DFT results

orthorhombic ordered GaP$_{0.75}$As$_{0.25}$ (Amm2) was studied in r2SCAN meta-GGA (remark: without LO-TO splitting), where its highest phonon wavenumber at q = 0 (without LO–TO splitting) equals 363 1/cm.
orthorhombic NbMo$_3$Se$_8$ (Imm2) was studied in rev-vdW-DF2, where its ΔE$_f$ equals -0.69 eV per atom.
tetragonal ordered Hg$_{0.8}$Zn$_{0.2}$S (I$\bar{4}$m2) was studied in Stillinger-Weber (force field), where its mean atomic volume equals 24.0 A^3/atom.
B3 zinc(II) oxide was studied in PBE+D3(BJ), where its VRH Poisson's ratio equals 0.372, its polycrystalline P-wave velocity equals 5.778 km/s, its polycrystalline transverse sound velocity equals 2.604 km/s and its elastic Debye temperature θ$_D$ equals 380.6 K. As measured, ZnO (P63mc) has a longitudinal speed of sound of 6350 m/s, a transverse speed of sound of 2.945 km/s (300 K) and a Debye temperature of 419 K (298 K, from elastic constants, sound velocities). As measured, ZnO (hexagonal, P63mc) has a Poisson's ratio of 0.358 (polycrystal, 293 K).
monoclinic PtNi$_3$Si$_4$ (P2$_1$) (+4.5% uniaxial strain along [001], other dimensions held) was studied in GGA-PBE, where its avg. NN distance r$_{NN}$ equals 2.347 Å, its smallest first-neighbour distance of silicon equals 2.296 Å and its longest Si bond length in the first coordination shell equals 2.904 Å.
Within SevenNet-0 (machine-learned potential), tetragonal PbSrHf$_2$O$_6$ (P4/mmm) is found to have a lowest optical phonon frequency at Γ (imaginary shown as negative) of -96.47 1/cm.
tetragonal Li$_2$PdH$_4$ (I4/mmm) was studied in MACE-MPA-0+D3(BJ) (machine-learned potential) (remark: without LO-TO splitting), where its highest phonon wavenumber at q = 0 (without LO–TO splitting) equals 1824 1/cm.
rhombohedral octalithium plumbate (Li$_8$PbO$_6$) (R$\bar{3}$) (+1.6% uniaxial strain along [0001]) was studied in WC, where its mean atomic volume equals 9.6 A^3/atom. As measured, unstrained Li8PbO6 (R-3) has a volume of 9.24 Å³/atom (diffraction).
Within DFT-LDA, cubic calcium titanium oxide (CaTiO$_3$) (Pm$\bar{3}$m) (on the lattice of PbTiO3) is found to have an avg. NN distance r$_{NN}$ of 2.106 Å and an average distance from the Ca site to its 12 nearest neighbors of 2.750 Å.
Within DFT-LDA, rhombohedral ordered ZnZr$_{0.5}$Ti$_{0.5}$O$_3$ (R3) is found to have a hole effective mass m$_h$* harmonically averaged over directions of 1.541 m₀.
Within PBE+D3(BJ), rhombohedral ordered Rb$_{0.5}$Na$_{0.5}$O$_4$Br (R3m) (on the lattice of RbNaO8Cl2) is found to have an avg. NN distance r$_{NN}$ of 1.858 Å and an average distance from the Br site to its 4 nearest neighbors of 1.650 Å.
Within GW (G₀W₀@PBE), PbF4 (I4/mmm) (at 8 GPa) is found to have a calculated E$_g$ (direct) of 3.768 eV.
trigonal BaAg$_2$O$_2$ (P$\bar{3}$m1) was studied in GGA-PBE, where its cell parameter a equals 4.000 Å, its lattice constant c equals 6.521 Å, its density ρ equals 7.077 g/cm³ and its avg. NN distance r$_{NN}$ equals 2.562 Å.
tetragonal WHfO$_4$ (P$\bar{4}$2$_1$m) was studied in rVV10+U, where its density of states within about 0.4 eV of the Fermi energy equals 0.379 states/eV per atom.
monoclinic ordered In$_{0.75}$Ga$_{0.25}$Te$_{0.25}$Se$_{0.75}$ (Pm) (-1.5% biaxial strain in the (001) plane) was studied in r²SCAN+D3(BJ), where its hole effective mass m$_h$* harmonically averaged over directions equals 0.262 m₀, its ΔE vs. the undeformed cell equals 3.757 meV/atom and its half-trace of the in-plane stress tensor (compression negative) equals -1.345 GPa.
trigonal Al$_3$P$_2$As (P3m1) (-1.2% biaxial strain in the (0001) plane) was studied in GGA-PBEsol (remark: without LO-TO splitting), where its highest phonon wavenumber at q = 0 (without LO–TO splitting) equals 439 1/cm.
Within GGA-PBEsol, rhombohedral BiIn$_2$GaSe$_6$ (R3) is found to have a hole effective mass m$_h$* harmonically averaged over directions of 0.567 m₀.
Within GGA-PBE, rhombohedral Zr$_2$NO (R$\bar{3}$m) (remark: doubtful: it includes the strain energy of another functional's geometry) is found to have a ΔE$_f$ of -2.09 eV per atom.
cubic ordered Al$_{0.75}$In$_{0.25}$P (P$\bar{4}$3m) (+1% biaxial strain in the (001) plane, other dimensions held) was studied in PBE+D3, where its lowest optical phonon frequency at Γ (imaginary shown as negative) equals 100.1 1/cm.
cubic niobium arsenide (NbAs) (Fm$\bar{3}$m) was studied in SevenNet-l3i5 (machine-learned potential), where its mean atomic volume equals 18.2 A^3/atom. As measured, NbAs (I41md) has a volume of 17.39 Å³/atom (diffraction).
Within HSE06@PBE, a 2D sheet of AsP is found to have a calculated E$_g$ (direct) of 1.337 eV.
Within GGA-PBE, hexagonal Ti$_6$AlSiC$_4$ (P$\bar{6}$m2) is found to have a mean atomic volume of 12.4 A^3/atom.
monoclinic Ge$_2$OF$_2$ (C2/m) (-0.5% biaxial strain in the (001) plane) was studied in rev-vdW-DF2, where its calculated energy band gap equals 3.22 eV.
orthorhombic HfVTi$_2$O$_8$ (Cmm2) was studied in optB86b-vdW, where its net magnetic moment μ equals 0.08 μ_B/atom.
Within r2SCAN meta-GGA, cubic LuMg$_3$ (Pm$\bar{3}$m) is found to have a bulk elastic modulus of 44 GPa.
Within GGA-PBE, hexagonal Li$_6$PBi (P$\bar{6}$m2) is found to have a mean atomic volume of 18.0 A^3/atom.
SnSi4Ge5 (Cm) (+2.4% uniaxial strain along [001]) was studied in PBE+rVV10L (remark: doubtful: the gap is so narrow that the bands may be inverted), where its effective mass of electrons equals 0.13 m₀.
A sheet of W2Se3S was studied in HSE06@PBE, where its calculated energy band gap equals 2.14 eV.
monoclinic LiFeBiNbO$_6$ (Pm) was studied in CHGNet 0.3.0 (machine-learned potential), where its mean atomic volume equals 14.4 A^3/atom.
tetragonal La$_2$SbO$_2$ (I4/mmm) was studied in GGA-PBEsol, where its ΔE$_f$ equals -2.77 eV per atom.
Within GGA-PBEsol, rhombohedral InAlCdO$_4$ (R3m) (remark: doubtful) is found to have a static dielectric constant ε$_0$ of 10.5.
Within GGA-PBEsol, hawleyite (cadmium sulphide) (+1.5% uniaxial strain along [001]) (remark: doubtful) is found to have a static dielectric constant ε$_0$ of 10.0. As measured, unstrained CdS (P63mc) has a static permittivity of 9.4 (low frequency).